First-principles data

1. monoclinic In3Sc4YN8 [Pm, No. 6]: vdW-DF3-opt2 calculated maximum bandgap in the neighbourhood of the Fermi energy 1.161 eV, calculated HOMO-LUMO gap 1.161 eV
2. orthorhombic SiSSe [Cmmm, No. 65]: DSH calculated maximum bandgap in the neighbourhood of the Fermi energy 3.775 eV, calculated HOMO-LUMO gap 3.775 eV
3. orthorhombic Sc2CsF7 [Cmmm, No. 65]: HSE06 hybrid DFT calculated maximum bandgap in the neighbourhood of the Fermi energy 7.931 eV, calculated HOMO-LUMO gap 7.931 eV
4. monoclinic SnGe3Si10 [Cm, No. 8], neutral Sn_Ge (site 2 of 3), 28-site supercell: HISS calculated maximum bandgap in the neighbourhood of the Fermi energy 1.009 eV, calculated HOMO-LUMO gap 1.009 eV
5. chalcopyrite magnesium silicon phosphide, Cu_Mg, 1 of 16 replaced: HSE03 calculated maximum bandgap in the neighbourhood of the Fermi energy 1.074 eV, total magnetization of the cell 1 μ_B, maximum site-projected spin moment 0.266 μ_B; vs measured: undoped MgSiP2 (I-42d): band gap 2.2 eV
6. trigonal Sn2Ca6O [P-3m1, No. 164]: TPSS calculated maximum bandgap in the neighbourhood of the Fermi energy 0.304 eV, calculated HOMO-LUMO gap 0.020 eV
7. triclinic MgNa2H4S2O8 [P-1, No. 2], Se_O (site 4 of 4), 1 of 16 replaced: MN12-SX calculated maximum bandgap in the neighbourhood of the Fermi energy 4.494 eV, calculated HOMO-LUMO gap 4.494 eV
8. LaZnSbO [R-3m], neutral O vacancy, 32-atom cell: HSE06 hybrid DFT calculated maximum bandgap in the neighbourhood of the Fermi energy 0.525 eV, calculated HOMO-LUMO gap 0.525 eV
9. In2S3 [R-3c]: vdW-DF2 calculated maximum bandgap in the neighbourhood of the Fermi energy 0.312 eV, calculated HOMO-LUMO gap 0.312 eV; vs measured: In2S3 (β, I41/amd): band gap 2.0 eV
10. monoclinic InBiNa2Se4 [P2/m, No. 10], Pb_Na (site 2 of 2), Pb doping level: 12.5%: r2SCAN+rVV10 calculated maximum bandgap in the neighbourhood of the Fermi energy 0.824 eV, calculated HOMO-LUMO gap 0.000 eV
11. orthorhombic B4P2AsSb [Pmm2, No. 25], Ge_B (next to 2 P and 2 Sb), 1 of 16 replaced: r2SCAN meta-GGA calculated maximum bandgap in the neighbourhood of the Fermi energy 0.277 eV, calculated HOMO-LUMO gap 0.000 eV
12. Ba2VPO7 [Cm], neutral Ba interstitial, 33-atom cell: GW (G0W0@r2SCAN) calculated maximum bandgap in the neighbourhood of the Fermi energy 3.369 eV, calculated HOMO-LUMO gap 2.751 eV
13. cubic Bi4Au3La3 [I-43d, No. 220], Ni_Au, 1 of 12 replaced: HSE06 hybrid DFT calculated maximum bandgap in the neighbourhood of the Fermi energy 0.611 eV, calculated HOMO-LUMO gap 0.000 eV
14. Al3P2As [P3m1], neutral H interstitial, 24-atom cell: r2SCAN meta-GGA calculated maximum bandgap in the neighbourhood of the Fermi energy 1.152 eV, calculated HOMO-LUMO gap 0.000 eV
15. orthorhombic ZnMgSe2 [Pmc2_1, No. 26], P_Se (site 2 of 2), 1 of 16 replaced: DD-RSH-CAM calculated maximum bandgap in the neighbourhood of the Fermi energy 1.760 eV, calculated HOMO-LUMO gap 1.661 eV, total magnetization of the cell 1 μ_B, maximum site-projected spin moment 0.315 μ_B
16. orthorhombic ZnYCsTe3 [Cmcm, No. 63], As_Te (6-fold site), 1 of 18 replaced: DFT (PBEsol) calculated maximum bandgap in the neighbourhood of the Fermi energy 1.201 eV, calculated HOMO-LUMO gap 0.000 eV